## rhombohedral Ga6AsP5 (space group R3, rhombohedral)
PET-OMAD-S (machine-learned potential) results
average volume per atom: 20.5 Å³ per atom

## rhombohedral Au3Cu2 (space group R-3m, rhombohedral)
SevenNet-l3i5 (machine-learned potential) results
average volume per atom: 15.9 Å³ per atom

## trigonal Ba4TaNbO9 (space group P3c1, trigonal)
PBEsol results
average volume per atom: 16.9 Å³ per atom

## Fe5GaAl2 (space group I4/mmm)
r²SCAN results
remark: doubtful: it relaxed to a cell whose proportions differ from the given one's by over 8%
average volume per atom: 12.5 Å³ per atom

## C40 TaGe2
PBEsol results
average volume per atom: 15.8 Å³ per atom
measured: volume 15.79 Å³/atom (diffraction)

## hexagonal Fe3Cu (space group P6_3/mmc, hexagonal)
LDA results
average volume per atom: 10.2 Å³ per atom

## Hg2InAlCl4 (space group Cm)
PBEsol results
average volume per atom: 30.0 Å³ per atom

## monoclinic C16H28CuN2O2 (space group C2/c, monoclinic)
HSE06+D3 results
average volume per atom: 8.7 Å³ per atom
measured: volume 9.14 Å³/atom (173 K, diffraction)

## tetragonal NbAl8 (space group I4/mmm, tetragonal)
optPBE-vdW results
average volume per atom: 16.6 Å³ per atom

## monoclinic C6FI2N3O6 (space group C2, monoclinic), under 0.5 GPa pressure
r²SCAN+D4 results
average volume per atom: 15.5 Å³ per atom

## 2H-NbSe2, +1.5% strain applied along the [1-100] axis
optB88-vdW results
average volume per atom: 23.2 Å³ per atom
measured: unstrained NbSe2 (P63/mmc): volume 21.44 Å³/atom (diffraction)

## C2Cl3N (space group Cmc21), at 3 GPa
PET-OMat-S+D3(BJ) (machine-learned potential) results
average volume per atom: 17.3 Å³ per atom

## BaSrTi2O6 (space group P4/mmm), +0.8% biaxial strain in the (001) plane
PET-OMat-S (machine-learned potential) results
average volume per atom: 12.8 Å³ per atom

## MnPb4 (space group Fmmm)
MACE-MPA-0 (machine-learned potential) results
remark: not the ground state
average volume per atom: 30.6 Å³ per atom

## Ga2Sc2Se3Te3 (space group P2/m)
HSE06+D3(BJ) results
average volume per atom: 25.0 Å³ per atom

## YCoZn4 (space group F-43m), at 7.5 GPa
HSE06 results
average volume per atom: 14.5 Å³ per atom

## rhombohedral GeTeF6 (space group R-3, rhombohedral), under 5 GPa pressure
PBEsol results
average volume per atom: 14.1 Å³ per atom

## hexagonal SrLa2Zn3Ag3 (space group P-62m, hexagonal)
PET-OMat-S (machine-learned potential) results
average volume per atom: 24.8 Å³ per atom

## Ca5Ga4Ge (space group P4/mmm)
r²SCAN results
average volume per atom: 24.2 Å³ per atom

## monoclinic C2H5N3O3 (space group Cc, monoclinic)
rVV10 results
average volume per atom: 8.3 Å³ per atom
measured: volume 8.42 Å³/atom (77 K, diffraction)

## orthorhombic VIrRhCo (space group Pmmm, orthorhombic)
LDA results
average volume per atom: 12.2 Å³ per atom

## tetragonal Zr4MnPd3 (space group P4/mmm, tetragonal)
PET-OMat-S (machine-learned potential) results
average volume per atom: 18.1 Å³ per atom

## orthorhombic ordered SrIn0.75Al0.25 (space group Pmm2, orthorhombic)
LDA results
average volume per atom: 31.6 Å³ per atom

## monoclinic Ca2NbN3 (space group C2/c, monoclinic), under biaxial strain of -2% in the (010) plane
PBEsol results
average volume per atom: 14.9 Å³ per atom

## orthorhombic MnRhNiAl (space group Pmmm, orthorhombic)
HISS results
remark: doubtful: it relaxed to a cell whose proportions differ from the given one's by over 8%
average volume per atom: 13.1 Å³ per atom

## cubic Zn4P6N12O (space group I-43m, cubic)
LDA results
average volume per atom: 11.0 Å³ per atom

## GaAl2Te3 (space group C2/m)
SevenNet-0+D3(BJ) (machine-learned potential) results
average volume per atom: 29.9 Å³ per atom

## monoclinic MgZnSnO4 (space group Cm, monoclinic)
MACE-MPA-0+D3(BJ) (machine-learned potential) results
average volume per atom: 12.9 Å³ per atom

## β-Cr2P2O7
r²SCAN results
average volume per atom: 11.7 Å³ per atom
measured: Cr2P2O7 (C2/c): volume 11.83 Å³/atom (140 K, diffraction)

## tetragonal Mg2ZnAl (space group P4mm, tetragonal)
SOGGA results
average volume per atom: 18.3 Å³ per atom

## triclinic C2H6N10S2 (space group P-1, triclinic), under biaxial strain of +1% in the (001) plane
HSE06+D3 results
average volume per atom: 10.8 Å³ per atom

## tetragonal BaPbTiNbO6 (space group I4/mmm, tetragonal), under 1.5 GPa pressure
r²SCAN results
average volume per atom: 13.0 Å³ per atom